{"compound": "Ba2YTaO6", "space_group": "Fm-3m", "method": "PBE0", "unit-cell parameter a [Å]": 8.442, "lab value": "a = 8.423 Å (powder, X-ray diffraction)"}
{"compound": "trigonal MnBr2", "space_group": "P-3m1", "method": "r2SCAN+U+rVV10", "unit-cell parameter a [Å]": 3.861, "c [Å]": 6.243, "lab value": "a = 3.869 Å (CdI2 type)"}